PBEsol gives a neutral vacancy on the oxygen sublattice (V_{O}) (site 6 of 6) in NbTaO5 in P2/m, #10 (calculated in a cell of 28 atoms) (remark: doubtful: the moment doesn't fit the electron count, so bands are partly filled on this k-mesh) a net magnetic moment of the simulation cell (spin only) of 0.671 Bohr magnetons and a maximum local spin moment of 0.214 Bohr magnetons.
PBE gives the (010) aluminum tantalate surface in Pbcn, #60 (d_slab = 16.9 Å) (remark: doubtful: it includes the strain energy of another functional's geometry) an E_surf of 1.21 J m-2.
PBEsol predicts that a neutral vacancy on the silicon sublattice (V_{Si}) (site 2 of 2) in GeSi3O8 in C2, #5 (calculated in a cell of 24 atoms) has a net magnetic moment of the simulation cell (spin only) of 4 Bohr magnetons and a maximum local spin moment of 0.762 Bohr magnetons.
PBE gives a two-dimensional crystal of PtSn2S3Se3 in Cm, #8 (1-layer slab) (remark: doubtful) an ionization energy of 5.74 eV.
PBEsol gives P substituting for Ge in Si4GeC3 in P-43m (1 in 4) a cell length a of 4.642 angstrom, a doped-site bond distance d_avg, averaged over the 4 nearest neighbours of 2.187 angstrom and a relative change in mean atomic volume of -1.538 %.
HSEsol gives the (010) dicopper tin trisulfide surface in Cc, #9 (d_slab = 16.9 Å) an ionization energy of 5.45 eV. Experimentally, Cu2SnS3 (Cc) has an ionisation energy of 5.18 eV (powder, photoemission yield spectroscopy).
PET-OMAD-S (machine-learned potential) predicts that a neutral niobium-on-ruthenium antisite defect (Nb_{Ru}) (14-fold site) in Al2Ru3Nb in Cmmm, #65 (24-atom host supercell, chemical potentials taken from the elemental phases) has an E_form of 1.74 eV.
PET-OMat-S (machine-learned potential) gives Cd3ZnTe3Se in R3m, #160 an E_f of -0.49 eV atom⁻¹.
PBE predicts that the (100) Au5Li2 surface in C2/m, #12 (d_slab = 14.0 Å) (remark: doubtful: it includes the strain energy of another functional's geometry) has an E_surf of 0.70 J m-2.
PBEsol gives the (010) MoTi3N2 surface in Imm2, #44 (d_slab = 4.2 Å) a work function of 3.35 eV.
PET-OMat-S+D3(BJ) (machine-learned potential) predicts that a two-dimensional crystal of MoWTe4 in C2/m, #12 (1-layer slab) has a cleavage energy of 0.58 J m-2.
r2SCAN0 predicts that a neutral vacancy on the boron sublattice (V_{B}) (next to 4 P) in B3P2As in I-4m2, #119 (calculated in a cell of 30 atoms) (remark: doubtful) has a net magnetic moment of the simulation cell (spin only) of 0.250 Bohr magnetons and a maximum local spin moment of 0.028 Bohr magnetons.